Simulation summary

Formula & Symmetry & Case & measured & Theory & Remark & Result \\
\hline
tr3-calcium disilicide & - & - & - & GGA-PBEsol & - & density of states within about 0.2 eV of the Fermi level 0.251 states/eV per atom; mean Fermi velocity 4.099 10⁵ m/s; Drude plasma energy (mean over directions) 2.430 eV; Drude plasma energy (in the basal plane) 2.155 eV; Drude plasma energy (along c) 2.903 eV; resistivity times mean free path, ρλ (mean over directions) 37.91 10⁻¹⁶ Ω m² \\
cubic AuCuIn & #216 & - & - & r²SCAN & - & density of states within about 0.2 eV of the Fermi level 0.385 states/eV per atom; mean Fermi velocity 11.24 10⁵ m/s \\
B1 zirconium nitride & - & - & ZrN (Fm-3m): plasma energy 8.07 eV (film, 295 K, Drude-Lorentz fit to published optical spectra) & r²SCAN & - & density of states within about 0.2 eV of the Fermi level 0.324 states/eV per atom; mean Fermi velocity 10.46 10⁵ m/s; Drude plasma energy (mean over directions) 8.913 eV; resistivity times mean free path, ρλ (mean over directions) 6.665 10⁻¹⁶ Ω m² \\
L10 PtZn & - & under 7.5 GPa & - & optB88-vdW & - & density of states within about 0.2 eV of the Fermi level 0.220 states/eV per atom; mean Fermi velocity 11.34 10⁵ m/s \\
TiFe & Pm-3m & - & - & DFT-LDA & - & density of states within about 0.2 eV of the Fermi level 0.309 states/eV per atom; mean Fermi velocity 4.770 10⁵ m/s \\
fcc silver & - & sheared by +1.5% between the [001] and [110] axes & - & r²SCAN & doubtful & density of states within about 0.2 eV of the Fermi level 0.258 states/eV per atom; energy relative to the unstrained cell 0.149 meV/atom \\
hexagonal YGa2 & #191 & - & - & GGA-PBEsol & - & density of states within about 0.2 eV of the Fermi level 0.415 states/eV per atom; mean Fermi velocity 6.362 10⁵ m/s; shear modulus (Hill average) 58.95 GPa; Young's modulus (Hill average) 142.4 GPa; elastic constant C11 190.3 GPa; elastic constant C12 55.14 GPa \\
Hf4CN3 & Pm-3m & - & - & revPBE & - & density of states within about 0.2 eV of the Fermi level 0.268 states/eV per atom \\